r2SCAN+rVV10 predicts that CdHgI4 (space group No. 115) (-1.5% biaxial strain parallel to (001)) has a calculated minimum direct band gap of 1.840 eV.

HSE03 gives baddeleyite-type titania (space group No. 14) a calculated minimum direct band gap of 3.477 eV. In the lab, TiO2 (anatase, I41/amd) shows a smallest direct gap of 3.5 eV.

HSE06@PBE gives SiGe (space group No. 8) (uniaxially strained by -1.5% along [100]) (remark: doubtful: the step to a band edge, which was taken from another method's bands, may not hold here) a calculated minimum direct band gap of 0.905 eV.

GW (G0W0@PBE) predicts that 2H-tungsten(IV) selenide (remark: doubtful) has a calculated minimum direct band gap of 2.848 eV. As measured, it has a smallest direct gap of 1.69 eV (as the energy of the A exciton, extrapolated to 0 K, by reflectance contrast spectroscopy, on a flake 20 nm thick).

HSE06@PBE gives SnZnS2 (space group No. 160) a calculated minimum direct band gap of 1.611 eV.

LDA predicts that K2CaC2O6 (space group No. 166) (-1% biaxial strain parallel to (10-10)) has a calculated minimum direct band gap of 4.286 eV.

PBE predicts that Pb2SSe (space group No. 166) (+2.4% biaxial strain parallel to (10-10)) has a calculated minimum direct band gap of 0.513 eV. Measurements on unstrained PbS0.5Se0.5 (alloy, Fm-3m) find a band gap of 0.33 eV (300 K).

B3LYP gives GaB7N8 (space group No. 44) (P = 0.5 GPa) a calculated minimum direct band gap of 3.518 eV.

LDA predicts that Os2GaP (space group No. 4) (constrained to the Fe2GaP lattice) has a calculated minimum direct band gap of 0.347 eV.

HSE06@PBE predicts that SnSi5C6 (space group No. 156) (+4.5% [0001] uniaxial strain, lateral dimensions fixed) has a calculated minimum direct band gap of 2.651 eV.

HSE03 gives BaPbTi2O6 (space group No. 123) (constrained to the SrPbTi2O6 lattice) a calculated minimum direct band gap of 2.454 eV.

B3LYP gives KCuCl2 (space group No. 123) (constrained to the AgCuCl2 lattice) a calculated minimum direct band gap of 3.788 eV.

SCAN gives HfWO5 (space group I4mm) a calculated minimum direct band gap of 1.866 eV.

HSE06@PBE predicts that MgGa2GeN4 (space group No. 25) (-1% biaxial strain parallel to (001)) has a calculated minimum direct band gap of 2.409 eV.

LDA gives Al3As2Sb (space group No. 8) (+1% biaxial strain parallel to (001)) a calculated minimum direct band gap of 1.117 eV.

GW (G0W0@PBE) predicts that galena (lead sulphide) (space group No. 225) (+1.5% biaxial strain parallel to (001)) has a calculated minimum direct band gap of 0.888 eV. In experiments on unstrained PbS (rocksalt, Fm-3m), the smallest direct gap is 0.41 eV (300 K, direct).

HSE06@PBE predicts that SiGe3O8 (space group No. 71) (under biaxial strain of +3% in the (001) plane, other dimensions fixed) has a calculated minimum direct band gap of 3.239 eV.

r2SCAN gives AlGa3SbP3 (space group No. 160) a calculated minimum direct band gap of 0.900 eV.

HSE06@PBE predicts that GeSi5C5Sn (space group No. 146) (under biaxial strain of +2% in the (0001) plane, other dimensions fixed) has a calculated minimum direct band gap of 2.719 eV.

HSE06 predicts that příbramite (copper antimony diselenide) (space group No. 62) (under biaxial strain of +3% in the (001) plane, other dimensions fixed) has a calculated minimum direct band gap of 1.097 eV.

rev-vdW-DF2 gives Sn2SSe (space group Amm2) (-1% biaxial strain in the (001) plane) (remark: doubtful) a calculated minimum direct band gap of 0.879 eV.

HSE06@PBE gives La2YLuO6 (space group No. 156) a calculated minimum direct band gap of 6.123 eV.

HSE06 gives BaAl2TiO6 (space group P4/mmm) a calculated minimum direct band gap of 1.767 eV.

PBE gives Li8S3O (space group No. 221) a calculated minimum direct band gap of 3.027 eV.

HSE06@PBE predicts that beta-mercury(I) molybdate (+2.4% [001] uniaxial strain, lateral dimensions fixed) has a calculated minimum direct band gap of 3.023 eV.

RPBE gives a sheet of Bi2BrICl4 a calculated minimum direct band gap of 3.134 eV.

HSE06@PBE gives Al3BN4 (space group No. 215) (+3.6% biaxial strain parallel to (001)) a calculated minimum direct band gap of 4.225 eV.

LDA predicts that In2PCl (space group No. 187) has a calculated minimum direct band gap of 0.689 eV.

HSE06@PBE predicts that MgHg3Zn2S6 (space group No. 156) has a calculated minimum direct band gap of 1.221 eV.

HSE06 predicts that Cd4HgSe5 (space group No. 119) has a calculated minimum direct band gap of 1.108 eV.

HSE06@PBE gives LiMgF3 (space group Pm-3m) a calculated minimum direct band gap of 8.520 eV.

r2SCAN gives YScGa4N6 (space group Cm) a calculated minimum direct band gap of 3.134 eV.